tetragonal ZnMgGeS4 in I-4 (-1.2% uniaxial strain along [110]) was studied in HSE, where its computed band-gap energy equals 3.51 eV.
trigonal IrPbRbH6 in P3m1 was studied in TASK, where its computed band-gap energy equals 2.93 eV.
orthorhombic Pd2CuV in F222 was studied in optB86b-vdW, where its computed band-gap energy equals 0.00 eV.
brookite titanium(IV) oxide was studied in r²SCAN0, where its computed band-gap energy equals 4.97 eV. Measurements on it find a band gap of 3.2 eV (brookite, approximate).
Within HSE, tetragonal Pt5PdLa4Ca2 in I4/mmm is found to have a computed band-gap energy of 0.00 eV.
cubic PtMoNb6 in Pm-3 was studied in r²SCAN, where its computed band-gap energy equals 0.00 eV.
Within GGA-PBEsol, orthorhombic GaIn4N5 in Immm (remark: doubtful: the gap is so narrow that the bands may be crossed or inverted) is found to have a computed band-gap energy of 0.06 eV. Measurements on Ga0.2In0.8N (alloy, P63mc) find a band gap of 0.98 eV (film, 10 K, photoluminescence).
gittinsite (ZrCaSi2O7) was studied in HSE, where its computed band-gap energy equals 6.59 eV.